DFT results

D022 Ni3V by r2SCAN -> a-axis plasma energy 3.9 eV, ħω_p,c 3.9 eV
alpha-Ta2C (P-3m1) by PBEsol with spin–orbit coupling -> free-carrier plasma frequency 2.5 eV, rms electron speed at E_F 0.40 ×10⁶ m/s, total density of states at E_F (spin up + spin down) 0.21 per eV per atom, EPC constant λ 0.16, transport EPC parameter 0.17, energy below which phonons contribute 50% of the transport coupling constant λ_tr 19 meV
AlCaCu4 (Cmmm, no. 65) by r2SCAN -> free-carrier plasma frequency 6.9 eV, rms electron speed at E_F 0.78 ×10⁶ m/s, logarithmic average phonon frequency ω_log 16 meV, coupling-weighted RMS phonon energy 20 meV, λ⟨ω²⟩ 140 meV², λ-weighted median phonon energy 16 meV
TaIrGa (P-62m) by PBEsol with spin–orbit coupling -> free-carrier plasma frequency 3.2 eV, rms electron speed at E_F 0.40 ×10⁶ m/s, total density of states at E_F (spin up + spin down) 0.38 per eV per atom, EPC constant λ 0.46, transport EPC parameter 0.52, energy below which phonons contribute 50% of the transport coupling constant λ_tr 15 meV
LaPtGe (I41md) by r2SCAN -> free-carrier plasma frequency 3.0 eV, rms electron speed at E_F 0.37 ×10⁶ m/s, total density of states at E_F (spin up + spin down) 0.59 per eV per atom, EPC constant λ 0.95, transport EPC parameter 1.02, energy below which phonons contribute 50% of the transport coupling constant λ_tr 8.8 meV [measured: electron–phonon coupling constant = 0.67 (tetragonal LaPtSi-type, ordered ternary variant of alpha-ThSi2, by McMillan's formula, specific heat and Tc)]
LaNi2ScSi2 (P-3m1, no. 164) by r2SCAN -> free-carrier plasma frequency 3.8 eV, rms electron speed at E_F 0.49 ×10⁶ m/s, total density of states at E_F (spin up + spin down) 0.41 per eV per atom, EPC constant λ 0.39, transport EPC parameter 0.42, energy below which phonons contribute 50% of the transport coupling constant λ_tr 14 meV
La3N6Ta2 (I4/mmm, no. 139) by PBEsol with spin–orbit coupling -> free-carrier plasma frequency 2.7 eV, rms electron speed at E_F 0.39 ×10⁶ m/s, logarithmic average phonon frequency ω_log 19 meV, coupling-weighted RMS phonon energy 29 meV, λ⟨ω²⟩ 680 meV², λ-weighted median phonon energy 16 meV
Ag3Sn (Imm2, no. 44) by PBEsol with spin–orbit coupling -> a-axis plasma energy 7.2 eV, plasma frequency along the b axis 7.0 eV, ħω_p,c 7.4 eV
C2Cl5Pr4 (Immm, no. 71) by r2SCAN -> a-axis plasma energy 3.3 eV, plasma frequency along the b axis 0.91 eV, ħω_p,c 0.37 eV
hexagonal close-packed Ni by PBEsol -> spin-resolved plasma frequency (majority channel) 5.0 eV, Fermi-level DOS of majority-spin electrons 0.17 per eV per atom, majority-spin electron–phonon coupling constant λ 0.063, transport EPC parameter in the majority spin channel 0.063, plasma frequency of the minority-spin carriers 4.3 eV, density of states at the Fermi energy in the minority spin channel 1.99 per eV per atom
Ta4NbRh (Cmmm) by PBEsol with spin–orbit coupling -> free-carrier plasma frequency 4.9 eV, rms electron speed at E_F 0.54 ×10⁶ m/s, total density of states at E_F (spin up + spin down) 0.52 per eV per atom, EPC constant λ 0.26, transport EPC parameter 0.26, energy below which phonons contribute 50% of the transport coupling constant λ_tr 18 meV
inverse Heusler CoFe2Ge by PBEsol -> spin-resolved plasma frequency (majority channel) 4.4 eV, Fermi-level DOS of majority-spin electrons 0.30 per eV per atom, majority-spin electron–phonon coupling constant λ 0.26, transport EPC parameter in the majority spin channel 0.27, plasma frequency of the minority-spin carriers 1.1 eV, density of states at the Fermi energy in the minority spin channel 0.10 per eV per atom